How well do first-principles methods describe Na2Eu(CO3)F3 (Pbca)?

Volume. Measurements give 12.52 Å³/atom (diffraction). Calculations give 12.49 Å³/atom with r2SCAN.